Calculated properties

alpha-GeTe in R3m
functional: optB88-vdW
formation energy per atom: -0.11 eV atom⁻¹
experiment: formation enthalpy -33.5 kJ/mol

2H-Se2W
functional: rev-vdW-DF2
formation energy per atom: -0.55 eV atom⁻¹
experiment: formation enthalpy -190.2 kJ/mol (298.15 K, third-law evaluation of vapour pressures at 1173-1423 K, uncertainty 10 kJ/mol, Knudsen effusion)

γ-CsI3Pb in Pnma
functional: vdW-DF3-opt2
remark: it relaxed far from the starting structure
formation energy per atom: -1.02 eV atom⁻¹
experiment: formation enthalpy -538.9 kJ/mol (solution calorimetry in DMSO)

AlB2-type B2Hf in P6/mmm
functional: vdW-DF3-opt2
formation energy per atom: -1.04 eV atom⁻¹
experiment: formation enthalpy -80 kcal/mol (298 K)